Calculated properties

[PBEsol] TiCuFeAl (F-43m, #216): density = 6.423 g/cm3, mean NN distance = 2.536 Å, a-axis length = 5.856 Å, avg. NN distance at the Cu site (8 neighbors) = 2.536 Å
[r2SCAN] potassium hexachlororuthenate(IV) (K2RuCl6) (P-3m1, #164): density = 2.782 g/cm3, mean NN distance = 2.557 Å, a-axis length = 6.800 Å, c-axis length = 5.844 Å, mean first-shell distance ⟨R⟩ for the Cl site = 2.334 Å; vs experimental value: K2RuCl6 (Fm-3m): density = 2.782 g/cm³
[r2SCAN] RhCuZn4 (C2/m): density = 8.966 g/cm3, mean NN distance = 2.616 Å, a-axis length = 8.532 Å, cell length b = 3.668 Å, c-axis length = 5.370 Å, conventional unit cell angle β = 109.4 °
[r2SCAN+rVV10] WV3S2Se6 (P3m1): density = 6.078 g/cm3, mean NN distance = 2.459 Å, a-axis length = 3.289 Å, c-axis length = 25.50 Å, avg. NN distance at the V site (6 neighbors) = 2.450 Å
[HSE06] Pb2CoNbO6 (Fm-3m, #225): density = 9.270 g/cm3, mean NN distance = 2.096 Å, a-axis length = 7.800 Å, avg. NN distance at the Pb site (12 neighbors) = 2.758 Å
[r2SCAN] η-AuSn4 (Ccce, #68), started as Aea2: density = 8.737 g/cm3, mean NN distance = 2.892 Å, a-axis length = 6.493 Å, cell length b = 12.04 Å, c-axis length = 6.535 Å, minimum nearest-neighbour distance for Au = 2.892 Å; vs experimental value: a = 6.547, b = 11.757, c = 6.496 Å (X-ray diffraction, on the paper's own axes); AuSn4 (Aea2): density = 8.931 g/cm³ (297.8 K, specific gravity of alloy at this composition)
[PBEsol] YGa (Cmcm, #63): density = 5.689 g/cm3, mean NN distance = 2.799 Å, a-axis length = 4.286 Å, cell length b = 10.79 Å, c-axis length = 4.003 Å, avg. NN distance at the Ga site (9 neighbors) = 2.958 Å; vs experimental value: a = 4.302, b = 10.86, c = 4.073 Å (diffraction, on the paper's own axes)
[rVV10] C2H14F4O5TeZr (P-1, #2): density = 2.543 g/cm3, mean NN distance = 1.232 Å, a-axis length = 7.300 Å, cell length b = 8.493 Å, c-axis length = 9.564 Å, mean first-shell distance ⟨R⟩ for the Te site = 1.925 Å
[r2SCAN+D3(BJ)] GeSSe (Ima2, #46): density = 3.657 g/cm3, mean NN distance = 2.277 Å, a-axis length = 5.985 Å, cell length b = 9.168 Å, c-axis length = 6.079 Å, avg. NN distance at the Ge site (4 neighbors) = 2.298 Å; vs experimental value: GeSSe (α): density = 4 g/cm³
[PBEsol] Re7Fe (Fm-3m, #225): density = 19.98 g/cm3, mean NN distance = 2.713 Å, a-axis length = 7.674 Å, avg. NN distance at the Re site (12 neighbors) = 2.713 Å
[r2SCAN] Ag2IrBr6 (Fm-3m, #225): density = 6.064 g/cm3, mean NN distance = 2.681 Å, a-axis length = 9.906 Å, avg. NN distance at the Ag site (12 neighbors) = 3.502 Å
[r2SCAN] Zr2Pd2InAs (I-42d, #122): density = 7.941 g/cm3, mean NN distance = 2.685 Å, a-axis length = 6.233 Å, c-axis length = 12.60 Å, avg. NN distance at the As site (4 neighbors) = 2.660 Å
[PBEsol] Cd3SnO (Pm-3m): density = 7.878 g/cm3, a-axis length = 4.634 Å, avg. NN distance at the Cd site (2 neighbors) = 2.317 Å
[rev-vdW-DF2] zinc-blende mercuric oxide (remark: doubtful): density = 9.864 g/cm3; vs experimental value: HgO (Pnma): density = 11.14 g/cm³ (298 K)
[r2SCAN] Cu3Ga (Fm-3m): density = 8.872 g/cm3, mean NN distance = 2.511 Å, a-axis length = 5.798 Å, avg. NN distance at the Cu site (8 neighbors) = 2.511 Å
[PBEsol] GaSb (P2/m): density = 6.937 g/cm3, mean NN distance = 3.173 Å, a-axis length = 3.173 Å, cell length b = 4.494 Å, c-axis length = 3.215 Å, conventional unit cell angle β = 90.30 °; vs experimental value: GaSb (sphalerite, F-43m): density = 5.619 g/cm³
[PBEsol] ZnCrSi4O10 (P4/ncc, #130): density = 3.368 g/cm3, mean NN distance = 1.672 Å, a-axis length = 7.208 Å, c-axis length = 14.79 Å, avg. NN distance at the Zn site (4 neighbors) = 2.085 Å
[r2SCAN] Zr10CrW (P-1, #2): density = 7.373 g/cm3, mean NN distance = 2.839 Å, a-axis length = 5.788 Å, cell length b = 6.786 Å, c-axis length = 7.692 Å, avg. NN distance at the Cr site (8 neighbors) = 2.804 Å
[PBEsol] PtPd5Ni6 (Pmm2, #25): density = 11.75 g/cm3, mean NN distance = 2.546 Å, a-axis length = 2.657 Å, cell length b = 4.288 Å, c-axis length = 13.38 Å, avg. NN distance at the Pt site (12 neighbors) = 2.594 Å
[r2SCAN] MgGeSbAs (P1, #1): density = 4.342 g/cm3, mean NN distance = 2.537 Å, a-axis length = 7.492 Å, cell length b = 7.512 Å, c-axis length = 8.465 Å
[HSE06+D3] AlIn3Se4 (P1, #1), P1 order with 50% unlike pairs: density = 4.943 g/cm3, mean NN distance = 2.522 Å, a-axis length = 7.897 Å, cell length b = 7.897 Å, c-axis length = 8.849 Å
[r2SCAN] ZrCo2As2 (P-3m1, #164): density = 7.633 g/cm3, mean NN distance = 2.376 Å, a-axis length = 3.835 Å, c-axis length = 6.130 Å, avg. NN distance at the As site (4 neighbors) = 2.283 Å
[PBEsol] HfCr4Zn3 (P4/mmm, #123) (remark: not the ground state): density = 8.367 g/cm3, mean NN distance = 2.638 Å, a-axis length = 3.077 Å, c-axis length = 12.21 Å, mean first-shell distance ⟨R⟩ for the Zn site = 2.776 Å
[PBEsol] AgHS (Pmc21, #26): density = 4.743 g/cm3, mean NN distance = 1.732 Å, a-axis length = 5.899 Å, cell length b = 4.174 Å, c-axis length = 8.016 Å, avg. NN distance at the Ag site (4 neighbors) = 2.590 Å
[r2SCAN] LaLi3Al2 (P6/mmm, #191): density = 2.776 g/cm3, mean NN distance = 2.884 Å, a-axis length = 5.559 Å, c-axis length = 4.776 Å, avg. NN distance at the Li site (8 neighbors) = 2.828 Å
[PBEsol] CsCl-type TiAu: density = 12.10 g/cm3, mean NN distance = 2.795 Å, a-axis length = 3.227 Å, avg. NN distance at the Ti site (8 neighbors) = 2.795 Å; vs experimental value: a = 3.254 Å (diffraction)
[PBEsol] hcp indium: density = 7.390 g/cm3, mean NN distance = 3.274 Å, a-axis length = 3.361 Å, c-axis length = 5.274 Å, avg. NN distance at the In site (12 neighbors) = 3.318 Å; vs experimental value: In (A6, I4/mmm): density = 7.31 g/cm³ (298 K)
[r2SCAN] LaBiAl2O6 (Imm2, #44): density = 7.538 g/cm3, mean NN distance = 1.985 Å, a-axis length = 5.371 Å, cell length b = 7.542 Å, c-axis length = 5.414 Å, avg. NN distance at the Al site (6 neighbors) = 1.909 Å
[r2SCAN] Nb2Au4Cd3 (P-3m1, #164): density = 13.07 g/cm3, mean NN distance = 2.842 Å, a-axis length = 4.663 Å, c-axis length = 8.842 Å, avg. NN distance at the Nb site (14 neighbors) = 3.075 Å
[PBEsol] LiTiIrSn (F-43m, #216): density = 9.994 g/cm3, mean NN distance = 2.702 Å, a-axis length = 6.241 Å, avg. NN distance at the Ti site (8 neighbors) = 2.702 Å
[HSE06] B1 magnesium telluride, -0.5% uniaxial strain along [001]: density = 4.866 g/cm3, mean NN distance = 2.947 Å, shortest Te–X distance (X in the first shell) = 2.947 Å, distance from Te to its farthest first-shell neighbor = 2.966 Å, average transverse strain = 0.114 %; vs experimental value: unstrained MgTe (wurtzite, P63mc): density = 3.85 g/cm³
[PBEsol] CdSn2Se2Te (Fmmm, #69): density = 6.616 g/cm3, mean NN distance = 2.951 Å, a-axis length = 5.922 Å, cell length b = 5.938 Å, c-axis length = 18.14 Å, avg. NN distance at the Cd site (6 neighbors) = 2.984 Å